Calculated properties

PBE gives diamond-cubic Ge [Fd-3m] a Vickers hardness (empirical estimate) of 6.676 GPa, a longitudinal speed of sound in a polycrystal of 4.864 km/s, a transverse speed of sound in a polycrystal of 2.964 km/s and an elastic Debye temperature of 338.1 K. When it is measured, the Knoop hardness is 7.65 GPa, the longitudinal speed of sound is 5.41 km/s, the transverse speed of sound is 3.2 km/s (cubic) and the Debye temperature is 374 K (pure).

GFN1-xTB (tight binding) predicts that zinc-blende gallium phosphide [F-43m] has a Vickers hardness (empirical estimate) of 5.912 GPa, a longitudinal speed of sound in a polycrystal of 5.708 km/s, a transverse speed of sound in a polycrystal of 3.248 km/s and an elastic Debye temperature of 380.6 K. Experiment gives it a Knoop hardness of 8.24 GPa, a longitudinal speed of sound of 6.32 km/s (298 K), a transverse speed of sound of 3.75 km/s and a Debye temperature of 446 K (sphalerite).

PBE predicts that zinc-blende gallium antimonide [F-43m] has a Vickers hardness (empirical estimate) of 4.364 GPa, a longitudinal speed of sound in a polycrystal of 3.985 km/s, a transverse speed of sound in a polycrystal of 2.335 km/s and an elastic Debye temperature of 248.1 K. Experiment gives it a Knoop hardness of 4.5 GPa, a longitudinal speed of sound of 4.26 km/s (298 K), a transverse speed of sound of 2.52 km/s and a Debye temperature of 265.5 K (sphalerite, from elastic constants, from elastic moduli, at 0 K).

LDA gives indium antimonide-I a Vickers hardness (empirical estimate) of 3.371 GPa, a longitudinal speed of sound in a polycrystal of 3.619 km/s, a transverse speed of sound in a polycrystal of 1.958 km/s and an elastic Debye temperature of 201.3 K. Experiment gives it a microindentation hardness of 225 kgf/mm², a longitudinal speed of sound of 3.66 km/s (298 K), a transverse speed of sound of 1.91 km/s (293 K) and a Debye temperature of 203 K (zincblende, 300 K).

PET-OMat-S (machine-learned potential) predicts that α-tin [Fd-3m] has a Vickers hardness (empirical estimate) of 2.653 GPa, a longitudinal speed of sound in a polycrystal of 3.272 km/s, a transverse speed of sound in a polycrystal of 1.812 km/s and an elastic Debye temperature of 180.6 K. Measurements on it find a Debye temperature of 210 K (gray). Measurements on Sn (I41/amd) find a Vickers hardness of 5 kgf/mm², a longitudinal speed of sound of 3320 m/s (298 K, rolled) and a transverse speed of sound of 1.67 km/s (polycrystal, 295 K).